First-principles data

r2SCAN gives the (331) surface of ZnBe3Te4 (P-43m) a surface energy of 0.53 J/m^2.

r2SCAN+rVV10 gives the (11-20) surface of GaAl2Si2As3 (P63mc) a surface energy of 1.09 J/m^2.

r2SCAN+U gives PbBiCrTiO6 (No. 146) an average volume per atom of 12.1 Å³ per atom.

PBEsol predicts that Bi12WMo3Te2O36 (No. 1) has a formation energy from the elements of -1.53 eV atom⁻¹.

r2SCAN+U predicts that Li2ZrMoO6 (No. 146) has an average volume per atom of 10.7 Å³ per atom.

r2SCAN gives Ra2PbTiO6 (Fm-3m) a shear modulus of elasticity of 89 GPa and an E of 221 GPa.

When YAlO3 (Pnma) is measured, the density is 5.37 g/cm³ (perovskite, single crystal). r2SCAN gives YAlO3 (Pnma) a mass density of 5.35 g/cm³, a signed distance to the hull of all other phases (positive above) of -2 meV atom⁻¹ and a cohesive energy of the solid of 6.88 eV atom⁻¹.

Measurements on LaAlO3 (R-3c) find a thermal conductivity of 11.5 W/(m K) (295 K, dc heated bar). PBEsol gives rhombohedral lanthanum aluminate (No. 167) (temperature: 300) a PBEsol phonon thermal conductivity in the c direction at 300 K from the Boltzmann transport equation of 8.94 W m⁻¹ K⁻¹.